Computed values

orthorhombic antimony trifluoride in No. 40 / G0W0+BSE / binding energy of the lowest direct exciton 1.191 eV / energy of the lowest bright exciton 6.035 eV / refractive index at 589 nm with excitons 1.755; vs expt.: refractive index 1.667 (at 589 nm, greatest principal value)
rhombohedral Cd2Hg3Te5 in No. 160, -1% (0001) biaxial strain / HISS / volume 34.2 Å³/atom
monoclinic FePtNi10 in No. 12, ε_[010] = -2.4%, uniaxial / r2SCAN+rVV10 / net moment 0.91 μB/atom
tetragonal NbPdSi in No. 107 / PBEsol / volume 14.7 Å³/atom
rhombohedral BaTiO3 in R3m / PET-OMat-S+D3(BJ) (machine-learned potential) / volume 13.1 Å³/atom; vs expt.: volume 12.84 Å³/atom (diffraction)
tetragonal MgLaSn in No. 139 / SevenNet-0 (machine-learned potential) / bulk modulus 48 GPa
hexagonal KGaSi in No. 194 / LDA (remark: doubtful: the gap is so narrow that the bands may be crossed or inverted) / calculated band gap 0.14 eV
tetragonal SrAgTeCl in No. 129 / PET-OMAD-S (machine-learned potential) / shear modulus (Hill average) 11.89 GPa / Young's modulus (Hill average) 32.34 GPa / elastic constant C11 71.38 GPa / elastic constant C12 27.53 GPa / elastic constant C13 27.85 GPa / elastic constant C33 45.39 GPa
Na5InO4 in C2/m / PBEsol / mean electron mass 0.33 m_e
γ-gallium selenide, ε_[1-100] = +2.4%, uniaxial / MACE-MPA-0+D3(BJ) (machine-learned potential) / energy relative to the unstrained cell 3.386 meV/atom / uniaxial stress, positive in tension 1.832 GPa
cubic HfCo3B in No. 221 / HISS / shear modulus (Hill average) 133.0 GPa / Young's modulus (Hill average) 341.4 GPa / elastic constant C11 503.2 GPa / elastic constant C12 143.0 GPa / elastic constant C44 108.3 GPa / Poisson's ratio (Hill average) 0.284
monoclinic Sn2Ge2SeS2Te in No. 6 / r2SCAN+rVV10 / volume 25.8 Å³/atom
BaB2C2 in I4/mcm / mTASK / calculated smallest direct gap 0.670 eV
hexagonal KScO2 in No. 194 / LDA / energy of formation -3.12 eV/atom
monoclinic Mg2Cd2HgSeTe4 in No. 8 / LDA / hole mass (harmonic mean over directions) 0.184 m_e
monoclinic SrCa2PbTeSe3 in No. 6 / HSE06 / lattice constant a 7.582 Å / lattice constant b 4.373 Å / lattice constant c 7.618 Å / density 5.151 g/cm³ / mean distance to the nearest neighbour 3.039 Å / β of the conventional cell 109.3 °
Ba2ScVO6 in Fm-3m / HSE06 / energy of formation -3.08 eV/atom
cubic HfFe4Au in No. 216 / MACE-MPA-0 (machine-learned potential) / bulk modulus 176 GPa
TaRu2Pt in I-4m2 / HSE06 / calculated band gap 0.00 eV
tetragonal Sc2TiSiC in No. 123 / PBEsol (remark: without LO-TO splitting) / top optical phonon 641 cm-1
orthorhombic LaYPt2 in No. 38 / WC / density of states within about 0.2 eV of the Fermi level 0.673 states/eV per atom / mean Fermi velocity 4.798 10⁵ m/s
orthorhombic SnSi3 in No. 63, -3% (001) biaxial strain / PET-OMAD-S (machine-learned potential) / volume 22.4 Å³/atom
tetragonal V2CuAl in No. 123 / r2SCAN / density of states within about 0.2 eV of the Fermi level 0.811 states/eV per atom / mean Fermi velocity 3.352 10⁵ m/s / Drude plasma energy (mean over directions) 4.949 eV / Drude plasma energy (in the basal plane) 5.627 eV / Drude plasma energy (along c) 3.186 eV / resistivity times mean free path, ρλ (mean over directions) 8.325 10⁻¹⁶ Ω m²
tetragonal CdCu2ZnO4 in No. 111 / HSE06 / bulk modulus 117 GPa
hexagonal Ti6AgGa in No. 187 / PBEsol / volume 16.1 Å³/atom
rhombohedral In2PbBr6 in No. 146 / LDA / volume 33.0 Å³/atom
hexagonal molybdenum phosphide in No. 187, strained +4.5% in shear between [0001] and [11-20] / HSE06 / calculated band gap 0.00 eV; vs expt.: unstrained MoP (P-6m2): band gap 0 eV (a metal, no gap)
tetragonal RuRhNiAl3 in No. 99 / PBEsol / lowest optical phonon at the zone centre (negative if imaginary) 121.9 cm⁻¹ / resistivity from phonons at 300 K (in the basal plane) 8.535 μΩ cm / resistivity from phonons at 300 K (along c) 8.304 μΩ cm / electron-phonon coupling constant λ 0.158 / electrons' mean free path at 300 K 24.85 nm
tetragonal Fr2AsOClF4 in No. 107 / PBEsol / volume 23.7 Å³/atom
InBrCl2 in P1 / rVV10 / highest zone-centre vibration of the computed cell 257.7 cm⁻¹ / energy of mixing from InCl3 and InBr3 in the C2/m structure 2.282 meV/atom
orthorhombic SnCu in No. 63 / TPSS / energy of formation -0.01 eV/atom
CoNiMn2 in P4/mmm / PET-OMat-S (machine-learned potential) / highest zone-centre vibration of the computed cell 284.4 cm⁻¹ / energy of mixing from NiMn and CoMn in the Pm-3m structure -1.440 meV/atom